DFT results

[HSE] NiAs-type BiPt: cell volume per atom = 22.8 Å³/atom [measured: volume = 22.13 Å³/atom (diffraction)]
[GGA-PBEsol] KAuO2 (space group Cmcm), -1.5% biaxial strain in the (001) plane: cell volume per atom = 18.7 Å³/atom [measured: unstrained KAuO2 (Pmmm): volume = 15.75 Å³/atom (diffraction)]